Calculated properties

We ran r2SCAN on Hf2CSb (#194) and found that its density of states within about 0.2 eV of the Fermi energy is 0.433 states/eV per atom. We ran HSE06 on Mg4ZnS5 (I-4m2) (remark: doubtful: it includes the strain energy of another functional's geometry) and found that its formation energy is -1.42 eV per atom. When PdOsAs (#216) is calculated with PBEsol+SOC, the lowest q = 0 optical phonon frequency ν_opt (minus sign if imaginary) is 189.1 cm⁻¹. When Al2MgO4 spinel (-1.6% biaxial strain in the (111) plane) is calculated with r2SCAN, the a is 8.014 angstrom, the ρ is 3.673 g/cm3, the mean nearest-neighbor separation is 1.903 angstrom, the minimum first-shell distance around Mg is 1.915 angstrom, the longest Mg bond length in the first coordination shell is 1.933 angstrom and the (111) out-of-plane strain is 0.802 %. In experiments on unstrained Al2MgO4 (Fd-3m), a = 8.071 Å (powder). In experiments on unstrained Al2MgO4 (spinel, Fd-3m), the density is 3.55 g/cm³ (specific gravity of mineral). When Al3As2N (#36) is calculated with r2SCAN, the ρ is 3.849 g/cm3, the mean nearest-neighbor separation is 2.100 angstrom, the a is 11.18 angstrom, the unit-cell edge length b is 6.346 angstrom, the lattice constant c is 5.955 angstrom and the mean bond length at the N site for 4-fold coordination is 1.937 angstrom. When Ga4InP2As3 (#160) (-1.2% biaxial strain in the (0001) plane) is calculated with HSE06, the volume per atom is 22.5 Å³ per atom. When TaAu5 (Amm2) is calculated with LDA, the density of states within about 0.4 eV of the Fermi energy is 0.402 states/eV per atom. When B1 AlN (-1% biaxial strain in the (110) plane) is calculated with G0W0+BSE, the refractive index at 589 nm including excitonic effects is 2.343. In the lab, unstrained AlN (P63mc) shows a refractive index of 2.15 (infrared). When Ag4ScMg3 (#123) is calculated with WC, the density of states within about 0.2 eV of the Fermi energy is 0.477 states/eV per atom. We ran SG4 on BiBa (#12) and found that its volume per atom is 40.3 Å³ per atom. We ran PET-OMat-S (machine-learned potential) on Al2ZnPdSr (#107) and found that its lowest q = 0 optical phonon frequency ν_opt (minus sign if imaginary) is 99.12 cm⁻¹. When ordered Sn0.5Ge1.5Pb3 (#119) is calculated with r2SCAN (remark: without LO-TO splitting), the ω_max(Γ) is 180 cm⁻¹. When CdSbO2F (P21/m) is calculated with HSE06+D3(BJ) (remark: doubtful: the cell is unstable against strain in DFT), the GH is 15.38 GPa, the VRH Young's modulus is 42.59 GPa and the Poisson's ratio from the Hill-averaged bulk and shear moduli is 0.384. When HfIr2Ga (I4/mmm) (-0.8% biaxial strain in the (001) plane) is calculated with r2SCAN, the calculated band-gap energy is 0.00 eV. We ran PBEsol on Ti4CN3 (Cmmm) and found that its formation energy is -1.73 eV per atom. We ran PBEsol on NbTiZr2Ge2 (#115) and found that its density of states within about 0.4 eV of the Fermi energy is 0.611 states/eV per atom, its ω_max(Γ) of the simulation cell is 320.9 cm⁻¹ and its E_mix (ref. ZrTiGe and ZrNbGe, both P4/nmm) is -14.19 meV/atom.